DFT results

Calculations on ThAs (space group Fm-3m) with r²SCAN+rVV10 yield a crystallographic density D_x of 9.48 g/cm³, an atomization energy per atom of 6.31 eV per atom and an electronic DOS g(E_F) of 0.639 per eV per atom.

With r2SCAN meta-GGA, we obtain for GaEuSi (space group No. 187) a bulk modulus K of 65 GPa.

With r²SCAN+rVV10, we obtain for AuKCl3 (space group No. 12) a formation energy per atom of -1.23 eV per atom.

With r2SCAN meta-GGA, we obtain for RbFeSe2O8 (space group No. 12) a maximum atomic magnetic moment μ_max of 3.93 Bohr magnetons, a saturation magnetization of 0.00 T and an energetic preference for ferromagnetism over the lowest-lying alternative ordering of -12 meV per magnetic atom.

Calculations on BaSb2O4 (space group No. 20) with r²SCAN+rVV10 yield a crystallographic density D_x of 6.01 g/cm³ and an atomization energy per atom of 4.72 eV per atom.

With r2SCAN meta-GGA, we obtain for orthorhombic Cr3C2 an average volume per atom of 8.9 Å³/atom. Experimentally, it has a volume of 8.98 Å³/atom (diffraction).

Calculations on InLiCs2F6 (space group No. 166) with r2SCAN meta-GGA yield an average volume per atom of 16.9 Å³/atom.

With r2SCAN meta-GGA, we obtain for Ni3Ca2Ge2 (space group No. 166) a crystallographic density D_x of 5.14 g/cm³, an energy relative to competing phases of 286 meV/atom, an atomization energy per atom of 3.92 eV per atom and an electronic DOS g(E_F) of 0.57 per eV per atom.

With r²SCAN+U, we obtain for MnNi2LiO4 (space group No. 1) a formation energy per atom of -1.70 eV per atom.

Calculations on AgAs2O6 (space group No. 151) with r2SCAN meta-GGA yield an average volume per atom of 11.1 Å³/atom.

With r²SCAN+rVV10, we obtain for PbF4 (space group I41/amd) a net magnetic moment μ of 0.00 μB per atom.

Calculations on Mg(NO3)2 (space group Pa-3) with r²SCAN+rVV10 yield an average volume per atom of 11.7 Å³/atom.

Calculations on AuLi2F5 (space group No. 87) with r2SCAN meta-GGA yield a net magnetic moment μ of 0.00 μB per atom.

Calculations on Cs3Sn2I9 (space group R3m) with r²SCAN+rVV10 yield an average volume per atom of 43.6 Å³/atom.

With r2SCAN meta-GGA, we obtain for Sr(ClO4)2 (space group Fddd) a net magnetic moment μ of 0.00 μB per atom.

Calculations on Fe4Br2Cl13 (space group No. 1) with r²SCAN+rVV10 yield a formation energy per atom of -0.95 eV per atom.